Simulation summary

Compound	Symmetry	System	observed	Functional	Result
Ca3 Co2 O6	R-3c	-	bulk modulus 154 GPa (powder, 295 K, synchrotron XRD in a diamond anvil cell to 32 GPa)	DFT (r2SCAN)	bulk modulus B 146 GPa
lanthanum metaphosphate	C222_1	-	volume 13.90 Å³/atom (diffraction)	r2SCAN+rVV10	volume 13.8 Å³ per atom
YBO3	Cmcm	-	-	DFT (r2SCAN)	ΔH_f -3.37 eV/atom
In1 Sb2 Te1	P-3m1	gap: HSE06, wavelength: 248, period: 100, width: 30, height: 150	-	r2SCAN, with independent particles	thin-film refractive index (n) at λ = 248 nm 1.66; film extinction coefficient at 248 nm 2.58
As4 Ta5	I4/m	-	-	DFT (r2SCAN)	bulk modulus B 137 GPa
Cd1 Cu1 Pd2	P4/mmm	-	-	DFT (PBEsol)	ΔH_f -0.28 eV/atom
HfZr2N	C2221	(131) surface	-	DFT (r2SCAN)	surface formation energy 2.00 J m-2
SrIn2As2	P2/m	(210) surface	-	DFT (r2SCAN)	surface formation energy 0.47 J m-2
Ir1 O1 Sc3	Cmcm	-	-	DFT (r2SCAN)	ΔH_f -1.78 eV/atom
In1 Pd2 Zr2	P4/mbm	-	-	DFT (r2SCAN)	net spin moment 0.00 μB/atom
In6Se7	P21/m	-	-	DFT (PBEsol)	ρ 6.28 g/cc; energy relative to competing phases 13 meV per atom; density of states at the Fermi energy 0.02 per eV per atom
SrMg2UN4	I4/mmm	-	-	DFT (r2SCAN)	ΔH_f -1.14 eV/atom